First-principles data

According to WC, CoNiCu2 in Imm2 has a near-Fermi-level density of states (DOS, window half-width ≈ 0.2 eV) of 1.067 states/eV per atom, an average vF of 2.473 10⁵ m/s, a spin polarization P close to the Fermi level of -65.98 % and a largest atomic spin magnetic moment of 1.566 Bohr magnetons. According to PET-MAD-S 1.6+D3(BJ) (machine-learned potential), HgBr2 in P42/nmc ((001) biaxial strain, ε = -3%) has a mean atomic volume of 32.2 Å3/atom. Measurements on unstrained HgBr2 (Cmc21) find a volume of 32.73 Å³/atom (diffraction). At the PBE+D3(BJ) level, In3GaTe2Se2 in P3m1 ((0001) biaxial strain, ε = +1.5%) shows an ε⊥ (normal to the (0001) plane) of -1.299 %. According to DFT (PBEsol), BaCaTi2O6 in I-42m has a mass per unit volume of 5.167 g/cm³, a mean nearest-neighbor separation of 2.088 Å, a lattice parameter along the a axis of 5.490 Å, a cell length c of 7.871 Å and an average Ba-site bond length (12 nearest neighbors) of 2.767 Å. According to RPBE, WC-type NbN ((0001) biaxial strain, ε = -2.4%) has a mean atomic volume of 10.7 Å3/atom. Experiment gives unstrained NbN (P-6m2) a volume of 10.44 Å³/atom (diffraction). At the DFT (PBEsol) level, a sheet of HfSn3Se6S2 (+1.5% biaxial strain in its plane) (remark: doubtful: the gap is so narrow that the bands may be inverted) shows a harmonic average of the effective mass of holes over crystal directions of 0.466 m₀. At the MACE-MPA-0 (machine-learned potential) level, Al5NP2As2 in R3m shows an incompressibility of 91 GPa. At the EAM (force field) level, MoAl5 in P6322 (+1% uniaxial strain along [0001]) shows a strain energy Es of 0.393 meV/atom and a uniaxial stress σ (positive in tension) of 0.725 GPa.